DFT results

C4Ge3Si (P-43m, cubic)
functional: PET-OMAD-S+D3(BJ) (machine-learned potential)
average lattice thermal conductivity at room temperature: 185.2 W/m·K
mean κ_lat of the monoisotopic crystal at room temperature: 320.7 W/m·K

Hf3Rh6Zn2Ga (Immm)
functional: HSE12
electronic density of states near the Fermi level (within about 0.4 eV): 0.290 states/eV per atom
E_mix (ref. HfRh2Zn and HfRh2Ga, both Fm-3m): -6.613 meV atom⁻¹

Cu3Au-type Cu3Pd
functional: mBEEF
cell volume per atom: 12.4 A^3/atom
measured: volume 12.56 Å³/atom (diffraction)

AuIn2Ni (P-3m1, trigonal)
functional: HSE06
single-crystal elastic constant C13: 65.49 GPa
single-crystal elastic constant C33: 185.2 GPa
single-crystal elastic constant C44: 35.52 GPa
Poisson's ratio νH in the Hill approximation: 0.381
isotropic aggregate VP: 3.501 km/s
transverse acoustic velocity vT in polycrystalline form: 1.536 km/s

C2HfZr (Pmmn, orthorhombic)
functional: TM
electronic density of states near the Fermi level (within about 0.2 eV): 0.143 states/eV per atom

GaLaSi2 (P-3m1, trigonal)
functional: r2SCAN
lowest zone-center optical phonon frequency (negative if imaginary): 59.01 1/cm

SSeTe2V2 (P3m1, trigonal)
functional: HSE06
net magnetization: 0.44 μ_B/atom

Zn2PbO4 (Fd-3m)
functional: PBEsol
lowest zone-center optical phonon frequency (negative if imaginary): 97.32 1/cm

MoO6RbTe (P312, trigonal), +0.5% uniaxial strain along [0001]
functional: r2SCAN
electronic density of states near the Fermi level (within about 0.2 eV): 0.207 states/eV per atom

rock-salt MgO
functional: LDA
calculated energy band gap: 4.77 eV
measured: band gap 7.8 eV (magnesia)

Cd2Se3TeZn2 (Pm, monoclinic), +6.75% shear strain between [001] and [010]
functional: HSE06
calculated energy band gap: 1.55 eV

Cd6SSe4Te (Cm, monoclinic)
functional: HSE06
average electron effective mass: 0.11 mₑ

AlFe2Mn4Pb (I4/mmm, tetragonal)
functional: mBEEF
remark: doubtful
enthalpy of formation: 0.11 eV per atom

Hf2Se3Te3Zr (P31m, trigonal)
functional: r2SCAN+D3(BJ)
cell volume per atom: 28.1 A^3/atom

diamond-structure Pb (Fd-3m, cubic)
functional: revTPSS
calculated energy band gap: 0.00 eV
measured: Pb (Fm-3m): band gap 0 eV (a metal, no gap)

InO2Rb (R-3m, rhombohedral), +3% uniaxial strain along [0001]
functional: LDA
cell volume per atom: 15.1 A^3/atom

BeCd3O4 (I-42m, tetragonal)
functional: MACE-MPA-0 (machine-learned potential)
bulk modulus B0: 114 GPa

rock-salt MgSe (Fm-3m, cubic), +5.4% shear strain between [110] and [001]
functional: PBEsol
lowest zone-center optical phonon frequency (negative if imaginary): 188.7 1/cm
average lattice thermal conductivity at room temperature: 9.594 W/m·K
mean κ_lat of the monoisotopic crystal at room temperature: 9.868 W/m·K

CoSn (P2_1/m, monoclinic)
functional: optPBE-vdW
electronic density of states near the Fermi level (within about 0.2 eV): 1.087 states/eV per atom
average Fermi velocity: 2.312 10⁵ m/s

Ba2HfO6Zr (Fm-3m, cubic)
functional: HSE06
cell length a: 8.350 Å
crystallographic density Dx: 7.306 g/cc
⟨dNN⟩: 2.254 Å
shortest Zr–X distance (X in the first shell): 2.097 Å
longest Zr–X distance (X = first-shell neighbor): 2.097 Å

GeHgS (P3m1, trigonal), +2.4% biaxial strain in the (0001) plane, other dimensions held
functional: SCAN
calculated energy band gap: 0.84 eV

O7Sr2Ta2 (Cmcm, orthorhombic), at 15 GPa
functional: PBEsol
lowest zone-center optical phonon frequency (negative if imaginary): -111.8 1/cm
average ε∞: 4.673
polarization-averaged long-wavelength refractive index: 2.162

HgNa2SiTe4 (I-42m, tetragonal)
functional: PBEsol
calculated energy band gap: 0.27 eV

Ti3CuRh2 (P4/mmm)
functional: HSE06
enthalpy of formation: -0.61 eV per atom

Cd3Sn2Se4Te (R3m)
functional: PBEsol
electronic density of states near the Fermi level (within about 0.2 eV): 0.184 states/eV per atom

S5Sr4Zn (I4/mmm, tetragonal)
functional: PBEsol
hole eff. mass (directional harmonic avg.): 0.775 mₑ
isotropic shear modulus μ (Hill approximation): 32.60 GPa
Hill-averaged Young's modulus: 81.49 GPa
single-crystal elastic constant C11: 93.44 GPa
single-crystal elastic constant C12: 41.54 GPa

InAlS3 (Cc)
functional: r2SCAN+SOC
enthalpy of formation: -1.01 eV per atom

Hg2Se4TeZn3 (R3m, rhombohedral), +0.5% biaxial strain in the (0001) plane
functional: SevenNet-l3i5+D3(BJ) (machine-learned potential)
cell volume per atom: 26.6 A^3/atom

Ba2CdCu (R3m, rhombohedral)
functional: PBEsol
electronic density of states near the Fermi level (within about 0.2 eV): 0.866 states/eV per atom
average Fermi velocity: 3.785 10⁵ m/s
isotropic shear modulus μ (Hill approximation): 5.16 GPa
Hill-averaged Young's modulus: 13.90 GPa
single-crystal elastic constant C11: 30.77 GPa
single-crystal elastic constant C12: 20.90 GPa

PSYZn (R-3m, rhombohedral)
functional: r2SCAN+D3(BJ)
average electron effective mass: 0.38 mₑ

HS2Y (Pmn2_1, orthorhombic)
functional: MACE-MPA-0+D3(BJ) (machine-learned potential)
enthalpy of formation: -1.49 eV per atom

Ag2Br4Co (I-42m, tetragonal)
functional: r2SCAN
enthalpy of formation: -0.63 eV per atom